rhombohedral AlInSe6Zn3 (No. 146), (0001) biaxial strain, ε = -1.5% by MACE-MPA-0 (machine-learned potential) → volume 25.2 Å³ per atom
monoclinic GaH6Li3 (No. 12) by PET-OMat-S (machine-learned potential) → volume 8.6 Å³ per atom
Ba2AgAuIn (Imm2) by r²SCAN → volume 31.1 Å³ per atom
monoclinic C5H8N4O4 (No. 9), P = 4 GPa by HSE06+D3(BJ) → volume 8.0 Å³ per atom [observed: C5H8N4O4 (Cc) at ambient pressure: volume 9.37 Å³/atom (100 K, diffraction)]
monoclinic C22H18N4O6S2 (No. 14), under uniaxial strain of +1.5% in the [100] direction by MACE-MPA-0+D3(BJ) (machine-learned potential) → volume 10.6 Å³ per atom [observed: unstrained C22H18N4O6S2 (P21/c): volume 9.99 Å³/atom (123 K, diffraction)]
tetragonal Ba3LiMg4 (No. 123) by GGA-PBEsol → volume 34.6 Å³ per atom
rhombohedral Ba3Ce4O9 (No. 146) by MACE-MPA-0 (machine-learned potential) → volume 19.0 Å³ per atom
Pd4Ag (R-3m), -1% uniaxial strain along [11-20] by PET-OMAD-S (machine-learned potential) → volume 14.9 Å³ per atom
tetragonal Al2Ga2Lu (No. 139), (001) biaxial strain, ε = +1% by r²SCAN → volume 18.5 Å³ per atom
rhombohedral AgCu (No. 166), under uniaxial strain of +1.5% in the [0001] direction by MEAM (force field) → volume 14.7 Å³ per atom
hexagonal AsFe3W2 (No. 194), moments aligned in the same direction by LDA (remark: doubtful) → volume 12.1 Å³ per atom
rhombohedral ordered CrTa0.5Nb0.5C2 (No. 160), ordered R3m structure with 30% unlike-atom pairs by GGA-PBEsol → volume 9.7 Å³ per atom
tetragonal GeO4Sr2 (No. 139) by vdW-DF-C09 → volume 13.1 Å³ per atom
monoclinic BaSb3 (No. 14), P = 4 GPa by PET-OMat-S (machine-learned potential) → volume 31.3 Å³ per atom
orthorhombic BFS (No. 38) by HSE06+D3 (remark: doubtful: two programs disagree under rev-vdW-DF2) → volume 18.4 Å³ per atom
tetragonal Nb7Sn (No. 139) by r²SCAN → volume 18.5 Å³ per atom
trigonal Cd2Hg4S3Se3 (No. 156) by GGA-PBEsol → volume 27.0 Å³ per atom
orthorhombic Hg3PbTe4 (No. 38), Imm2 configuration by PET-MAD-S 1.6 (machine-learned potential) → volume 38.2 Å³ per atom
tetragonal Co5NbTi4 (No. 123), (100) biaxial strain, ε = -1.6% by SevenNet-0 (machine-learned potential) → volume 13.4 Å³ per atom
rock-salt NaF (Fm-3m), +1.6% biaxial strain in the (001) plane by SevenNet-l3i5 (machine-learned potential) → volume 13.3 Å³ per atom [observed: unstrained NaF (Fm-3m): volume 12.44 Å³/atom (303 K, diffraction)]
CdPb3Zn4Se8 (P3m1) by r²SCAN → volume 28.6 Å³ per atom
CaFeSb2 (P4/nmm) by MS-B86bl → volume 24.5 Å³ per atom
TiVPd10 (C2/m) by PET-OMat-S (machine-learned potential) → volume 15.0 Å³ per atom
monoclinic CdLi2S2Se2Si (No. 5) by r²SCAN → volume 22.1 Å³ per atom